BaGa2GeSe6 [P1] by r2SCAN => κph,a (300 K, r2SCAN BTE) 0.63 W/mK, phonon thermal conductivity along b at 300 K from r²SCAN Boltzmann transport calculations 0.64 W/mK, lattice thermal conductivity κL in the c direction at 300 K from the phonon BTE with the r2SCAN functional 0.58 W/mK, r2SCAN BTE mean free path Λ50 at 50% thermal conductivity accumulation at 300 K 11.6 nm, Tr(κL)/3 of the isotopically pure material at 300 K (BTE, r2SCAN functional) 0.64 W/mK, 4ph scattering rate Γ_4ph normalised by the total rate for heat-carrying modes at 300 K (BTE with r2SCAN force constants) 15.0 %; vs experiment: BaGa2GeSe6 (R3): thermal conductivity 0.63 W/(m K) (in the basal plane, 298 K), thermal conductivity 0.76 W/(m K) (along c, 298 K)
chalcopyrite GaCuSe2 by r2SCAN => κph,a (300 K, r2SCAN BTE) 8.09 W/mK, phonon thermal conductivity along b at 300 K from r²SCAN Boltzmann transport calculations 8.09 W/mK, lattice thermal conductivity κL in the c direction at 300 K from the phonon BTE with the r2SCAN functional 8.73 W/mK, r2SCAN BTE mean free path Λ50 at 50% thermal conductivity accumulation at 300 K 296.5 nm, Tr(κL)/3 of the isotopically pure material at 300 K (BTE, r2SCAN functional) 8.37 W/mK, four-phonon contribution to the total scattering rate of heat-carrying phonons at 300 K (r2SCAN) 15.4 %